formula & symmetry & case & functional & remark & result & observed \\
\hline
Cd4Te3Se & Pmm2, orthorhombic & - & r2SCAN+rVV10 & - & shallow-donor binding energy in the hydrogenic effective-mass approximation 11.6 meV; effective Bohr radius of a hydrogenic donor 59.0 angstrom; static permittivity ε_s in the screened Coulomb potential of a point charge 10.5 & - \\
CaSnSiO5 & C2/c, monoclinic & - & r2SCAN+rVV10 & - & theoretical density 4.57 g/cm³; energy relative to competing phases -7 meV/atom; E_coh 5.91 eV atom⁻¹ & density = 4.3 g/cm³ (malayaite) \\
barium nickel tungstate (Ba2NiWO6) & Fm-3m, cubic & - & r2SCAN+U & - & theoretical density 7.70 g/cm³; energy relative to competing phases -31 meV/atom & - \\
V6CoPd & P4/mmm, tetragonal & - & r2SCAN meta-GGA & - & bulk modulus K 162 GPa & - \\
Ca7Zn24GeO32 & P1, triclinic & - & B3LYP & - & net magnetization 0.00 μ_B/atom & - \\
CaMg8Hg8Zn15Se32 & P-4, tetragonal & - & HSEsol & - & cell volume per atom 25.0 Å3/atom & - \\
PbLaCuS3 & Pnma & - & r2SCAN meta-GGA & - & equilibrium crystal shape (ECS) elongation 1.14; equilibrium morphology flatness 1.04; largest {hkl} Wulff area fraction 29 %; average surface energy of the equilibrium crystal shape 0.433 J/m^2; ΔE_f (5 nm particle) -1.262 eV atom⁻¹; equilibrium crystal shape (ECS) sphericity Ψ 0.90 & - \\
Ti7NbV16O32 & I-42m, tetragonal & - & r2SCAN+U & - & ΔH_f -2.64 eV atom⁻¹ & - \\
LiNdO2 & P2_1/c, monoclinic & - & r2SCAN meta-GGA & - & cell volume per atom 12.4 Å3/atom & - \\
AgAuAl2O4 & P-6m2, hexagonal & - & HSE06 hybrid DFT & - & calculated bandgap energy 1.49 eV & - \\
copper molybdate-III & - & - & r2SCAN+U & - & bulk modulus K 110 GPa & bulk modulus = 67 GPa (α, second-order Birch-Murnaghan fit, B' fixed at 4, high-pressure powder XRD) \\
Li7Cd2 & P-3m1, trigonal & - & r2SCAN meta-GGA & - & cell volume per atom 18.5 Å3/atom & - \\
RuB2 & Pmmn & (110) surface & RPBE & - & work function Φ 5.10 eV & - \\
Y4C7 & P2_1/c, monoclinic & - & r2SCAN meta-GGA & - & bulk modulus K 121 GPa & - \\
(001) Pt5PbSi surface & P4/mmm, tetragonal & sites: 1 & RPA, on RPBE's structures & - & ΔE_O* (RPA) 1.20 eV & - \\
inverse perovskite Ti3AlN & - & - & r2SCAN meta-GGA & - & theoretical density 4.41 g/cm³; energy relative to competing phases 54 meV/atom; E_coh 5.51 eV atom⁻¹; DOS(E_F) 0.78 per eV per atom & - \\
Sc3TeS & P21/m & (10-1) surface & r2SCAN meta-GGA & - & surface energy per unit area 0.82 J/m^2 & - \\
(001) ThAsTe surface & P4/nmm, tetragonal & - & r2SCAN meta-GGA & - & work function Φ 4.44 eV & - \\
TlLa3O6 & Cmc21 & - & HSE06 hybrid DFT & - & net magnetization 0.00 μ_B/atom & - \\
Sc4C2As & Cmcm, orthorhombic & - & r2SCAN meta-GGA & - & cell volume per atom 16.1 Å3/atom & - \\
AlTa2O6 & P4_2/mnm, tetragonal & - & PBE0 & - & net magnetization 0.00 μ_B/atom & - \\
AgIn2AsSe2 & Cc, monoclinic & - & DD-r2SCANH with spin-orbit coupling & - & minimum direct energy gap less the fundamental gap with the dielectric-dependent hybrid DD-r²SCANH 0.03 eV & - \\
Na2Pb(BO3)2 & R-3 & - & r2SCAN meta-GGA & - & cell volume per atom 11.3 Å3/atom & - \\
(111) LiScCuAl surface & F-43m, cubic & - & r2SCAN meta-GGA & - & surface energy per unit area 1.41 J/m^2 & - \\
BaAg2S2 & P-3m1, trigonal & - & r2SCAN meta-GGA & - & cell volume per atom 24.1 Å3/atom & volume = 23.97 Å³/atom (diffraction) \\
TaNb2W2 & Cmcm, orthorhombic & dilute Ca solute & r2SCAN meta-GGA & - & E_sol(Ca) 3.22 eV; calcium solution energy E_sol at saturation 3.22 eV; misfit volume of Ca 7.8 Å3 & - \\
(102) Cu3InTe4 surface & P-4m2, tetragonal & - & r2SCAN meta-GGA & on the Te side of (102), nearest to Cu and Te & dissociative adsorption barrier of gas-phase H2 (r2SCAN) 0.554 eV; final-state energy for H2 dissociation onto adjacent sites (r2SCAN) 0.18 eV; r2SCAN transition-state energy for H2 dissociation 0.55 eV & - \\
GdAgSe2 & R-3m, rhombohedral & - & r2SCAN meta-GGA & - & maximum atomic magnetic moment μ_max 6.98 μ_B; volume magnetization μ_0M 0.00 T; magnetic energy difference ΔE = E_other − E_FM (lowest-energy other order) -3 meV per magnetic atom & - \\
calcite-type indium borate & - & - & G0W0 with the Bethe-Salpeter equation (from r2SCAN) & - & G0W0-BSE energy of the first direct exciton 5.70 eV; calculated exciton binding energy included in the optical gap 0.44 eV & - \\
(221) α′-Ag3In surface & Pm-3m, cubic & - & r2SCAN meta-GGA & - & surface energy per unit area 0.83 J/m^2 & - \\
Hf5Ge3 & P6_3/mcm, hexagonal & - & r2SCAN meta-GGA & - & shear modulus of elasticity 82 GPa; elastic modulus (E) 206 GPa & - \\
Nb8Rh23Zn & P4/mmm & - & r2SCAN meta-GGA & - & net magnetization 0.00 μ_B/atom & - \\